Simulation summary

* tantalum iridium telluride (space group No. 31), sheet, 1 layer: DFT (PBEsol) calculated energy gap 0.00 eV
* B2PN (space group No. 115): DFT (PBEsol) calculated energy gap 0.28 eV
* ordered W0.5Mo0.5Se2 (space group No. 51), sheet, 1 layer: HSEsol (remark: doubtful: the step to a band edge, which was taken from another method's bands, may not hold here) calculated energy gap 2.10 eV; vs lab value: W0.5Mo0.5Se2 (monolayer, P63/mmc): optical gap 1.57 eV (monolayer, 300 K, photoluminescence)
* TiGeSb (space group P4/nmm): DFT (PBEsol) calculated energy gap 0.00 eV
* Zn4SSe2Te (space group No. 156): PBEsol+D3 calculated energy gap 0.27 eV
* PdPtSe2S2 (space group No. 2): HSE06 hybrid DFT calculated energy gap 1.29 eV
* sodium selenate (space group No. 70): DFT (PBEsol) calculated energy gap 3.54 eV
* rhombohedral molybdenum disulfide, sheet, 1 layer: r2SCAN+rVV10 calculated energy gap 1.90 eV